At the PBEsol level, RbLiWO4 [P63, #173] shows a mean atomic volume of 18.2 A^3/atom. According to AM05, LiCrS2 [C2/m, #12] (external pressure of 1.5 GPa) has a highest spin moment of any atom of 2.637 μ_B. Experiment gives LiCrS2 (P-3m1) at ambient pressure an ordered moment of 2.26 μB (powder, for Cr, neutron diffraction). According to PBEsol, ScTi2Cr3 [P4/mmm, #123] (remark: doubtful) has a net magnetic moment μ of 0.00 μ_B/atom. According to GW (G0W0@r2SCAN), YIn3C3 [P63/mmc] has a calculated direct band gap of 0.953 eV. At the TM level, Ag3NbSe2Te2 [Fmm2] (remark: doubtful: it includes the strain energy of another functional's geometry) shows a formation enthalpy of -0.07 eV per atom. According to r2SCAN+D3(BJ), WMoSSe3 [P21/m, #11] (external pressure of 0.5 GPa) has a harmonic mean of the directional hole effective masses of 0.832 m0. According to HSE06+BSE, La3Y2LuO9 [P3m1, #156] (under biaxial strain of -0.75% in the (10-10) plane) has a BSE refractive index at 589 nm of 2.155. According to PBEsol, PbSnO3 [R-3c, #167] (external pressure of 6 GPa) has a ΔH relative to Fd-3m of -148.8 meV atom⁻¹. According to evGW@r2SCAN, PtC2O4 [P21/c, #14] has a calculated direct band gap of 4.442 eV and a median of the energy distribution of optical transitions of 11.13 eV. At the rev-vdW-DF2 level, HgAlBr4 [P-1, #2] shows an electron band mass of 1.11 m0. According to PBEsol, CdNb2O6 [C2/m, #12] (under biaxial strain of -3.6% in the (001) plane) has a mean atomic volume of 12.7 A^3/atom. According to PBEsol, Sc2Nb2Fe2SiGe3 [Cm, #8] (under biaxial strain of +1.5% in the (100) plane) has a mean atomic volume of 15.8 A^3/atom. At the PBEsol level, HfPd5 [Cmmm, #65] shows a formation enthalpy of -0.64 eV per atom. At the WC level, MgPbSe2 [P4/mmm, #123] shows a mean atomic volume of 25.6 A^3/atom. At the PBEsol level, InTa3Bi5 [P6/mmm, #191] shows a D(E) averaged from about 0.2 eV below to about 0.2 eV above E_F of 0.541 states/eV per atom. According to PBEsol, KVHFBr2 [Pmmm, #47] has a formation enthalpy of -1.37 eV per atom.